First-principles data

nickel carbodiimide (NiCN₂) (P6₃/mmc, No. 194) was studied in r²SCAN, where its linear pressure coefficient of E_g equals -14.3 meV/GPa, its calculated band gap volume deformation potential equals 1.74 eV, its calculated logarithmic volume derivative of the minimum direct bandgap equals 0.98 eV, its d ln μ/d ln V of the magnetic moment μ equals 0.37 and its bulk modulus −V(∂P/∂V) equals 122 GPa.

RbMgInBr₄ (rubidium magnesium indium bromide) (P2₁/m, No. 11) was studied in r2SCAN+rVV10, where its mean Bader basin volume V_Bader of Rb equals 29.8 Å³, its mean Bader basin volume V_Bader of Mg equals 6.2 Å³, its mean Bader basin volume V_Bader of In equals 31.7 Å³ and its mean Bader basin volume V_Bader of Br equals 42.6 Å³.

Within r2SCAN+rVV10, Tl2PdI2Cl2 (Pmm2) is found to have an E(VB) − E(VB−1) of 0.06 eV.

Within r²SCAN, NpPS₄ (I4₁/acd, No. 142) is found to have an elastic stiffness constant C11 of 55.2 GPa, an elastic stiffness constant C12 of 28.3 GPa, an elastic stiffness constant C13 of 25.6 GPa, an elastic stiffness constant C33 of 87.2 GPa, an elastic stiffness constant C44 of 22.9 GPa and an elastic stiffness constant C66 of 17.7 GPa.

Mg₂Pt₉Sn intermetallic (P4/mmm, No. 123) was studied in r²SCAN, where its V/N equals 15.5 Å3/atom.

Within r²SCAN, NbRhAu intermetallic (I4mm, No. 107) (remark: metallic, and in good metals electrons carry most of the heat) is found to have a ratio of bulk to shear moduli (K/G) of 4.27, a compressional wave velocity of 4.55 km s⁻¹, a S-wave velocity V_S of 1.92 km s⁻¹, a Debye velocity of 2.18 km s⁻¹, a Θ_D of 255 K and a lower limit of lattice thermal conductivity of 0.72 W/m-K.

Within r2SCAN+U, Pu4Cl5F4 (I4/m) is found to have an electric field gradient (EFG) V_zz at fluorine nuclei of -3.35 ×10²¹ V/m² and an electric field gradient asymmetry η at the fluorine nucleus of 0.20.

Within r2SCAN+SOC, rutile manganese difluoride (P4₂/mnm, No. 136) is found to have a magnetocrystalline anisotropy coefficient of 0.46 MJ/m³ and an E_MAE of 0.11 meV per magnetic atom.

NbPd₆Cu intermetallic (P4/mmm, No. 123) was studied in r²SCAN, where its real part ε_1 of the complex permittivity for 633 nm light equals 6.9 and its optical dielectric constant (imaginary part, 633 nm) equals 45.

As measured, Co3B7O13I (F-43c) has a volume of 9.25 Å³/atom (diffraction). Within r2SCAN+U, Co₃B₇O₁₃I (R3c, No. 161) is found to have a V/N of 9.4 Å3/atom.

Within r²SCAN, Dy₄Ni₁₃C₄ (dysprosium nickel carbide) (Cmmm, No. 65) (remark: 4f levels left out) is found to have a calculated E_gap of 0.00 eV.

Within r²SCAN, Ba₂PdCu intermetallic (P2₁/m, No. 11) is found to have a position of the reflectivity dip of 510 nm and a R_min at the reflectivity dip of 40 %.